CaRh<sub>5</sub> (P6/mmm, #191) by PBEsol → V/N 16.5 Å3/atom
Co<sub>2</sub>Ge<sub>3</sub> (C2/c, #15) by PBEsol → V/N 14.4 Å3/atom
In4GeSb2Te (I-42m) by PET-OMAD-S+D3(BJ) (machine-learned potential) → V/N 32.2 Å3/atom
Hf<sub>2</sub>Ti<sub>2</sub>N (Cmmm, #65) by PBEsol → V/N 16.2 Å3/atom
BaPtCdGa<sub>2</sub> (I-4m2, #119) by PBEsol → V/N 22.3 Å3/atom
RbKSnCl<sub>6</sub> (I-4, #82) by PET-OMAD-S+D3(BJ) (machine-learned potential) → V/N 26.0 Å3/atom
Y<sub>4</sub>Pt<sub>3</sub>Ga (Pmm2, #25), +2% biaxial strain in the (001) plane by HSE06 → V/N 23.0 Å3/atom
YIrAl (P-62m, #189) by PET-OMat-S (machine-learned potential) → V/N 19.3 Å3/atom
Ge<sub>4</sub>SnS<sub>4</sub>Te (R3m, #160) by MACE-MPA-0 (machine-learned potential) (remark: doubtful: it relaxed to a cell whose proportions differ from the given one's by over 8%) → V/N 23.6 Å3/atom
Bi<sub>2</sub>AlSbTe<sub>6</sub> (Pm, #6) by LDA → V/N 30.9 Å3/atom
NaGeP (R3m, #160) by r2SCAN → V/N 21.6 Å3/atom
BeMg<sub>3</sub>S<sub>4</sub> (I-42m, #121) by PBEsol → V/N 20.2 Å3/atom
molybdenum monocarbide (F-43m, #216) by r2SCAN → V/N 12.8 Å3/atom
ScSbRu2O6 (C2/m) by PBEsol → V/N 11.3 Å3/atom
post-perovskite magnesium metagermanate, -1% biaxial strain in the (001) plane by PBEsol → V/N 9.1 Å3/atom; vs lab value: unstrained MgGeO3 (C2/c): volume 10.88 Å³/atom (293 K, diffraction)
Nb2NiPt (Pmm2), at 2 GPa by PBEsol → V/N 14.9 Å3/atom
In<sub>3</sub>Al<sub>5</sub>N<sub>7</sub>P (P3m1, #156) by r2SCAN → V/N 13.1 Å3/atom
L12 Pt<sub>3</sub>Sn (Pm-3m, #221) by PET-OMat-S (machine-learned potential) → V/N 16.7 Å3/atom; vs lab value: volume 16.00 Å³/atom (diffraction)
C<sub>6</sub>H<sub>12</sub>N<sub>2</sub>S<sub>4</sub> (P-1, #2), at 2 GPa by rVV10 → V/N 9.7 Å3/atom
CuZnAlSe<sub>3</sub> (Cm, #8) by AM05 → V/N 22.4 Å3/atom
CsCuBr2I (I4/mmm) by B1WC → V/N 32.4 Å3/atom
CuAuLi<sub>8</sub> (I4<sub>1</sub>/a, #88), +0.5% biaxial strain in the (001) plane by HSE06 → V/N 16.4 Å3/atom
Zr<sub>4</sub>In<sub>2</sub>AlGa (Cmmm, #65), -2% biaxial strain in the (001) plane by r2SCAN → V/N 20.0 Å3/atom
Ba2ScBiO2Te3 (Cm) by PBEsol → V/N 27.7 Å3/atom
LaY<sub>2</sub>Co<sub>2</sub>B<sub>2</sub>N<sub>3</sub> (I4/mmm, #139) by PET-OMat-S (machine-learned potential) → V/N 12.8 Å3/atom
MoAgPt (Cmmm, #65) by EAM (force field) (remark: doubtful: it relaxed to a cell whose proportions differ from the given one's by over 8%) → V/N 16.0 Å3/atom
PdCu<sub>2</sub>Te<sub>6</sub> (P-31m, #162) by SevenNet-0 (machine-learned potential) → V/N 24.4 Å3/atom
monoclinic lanthanum orthotantalate (P2<sub>1</sub>/c, #14) by r2SCAN → V/N 13.7 Å3/atom; vs lab value: volume 13.58 Å³/atom (diffraction)
ScNiO<sub>3</sub> (Pnma, #62), spins alternating (110) planes by r2SCAN → V/N 9.6 Å3/atom
Co2BiSbO6 (R-3) by r2SCAN → V/N 13.1 Å3/atom
TiFeNiGa (F-43m, #216) by r2SCAN (remark: not the ground state) → V/N 12.4 Å3/atom
Sc<sub>4</sub>In<sub>2</sub>GaN<sub>7</sub> (I4mm, #107), +2.4% uniaxial strain along [001] by PBEsol → V/N 11.5 Å3/atom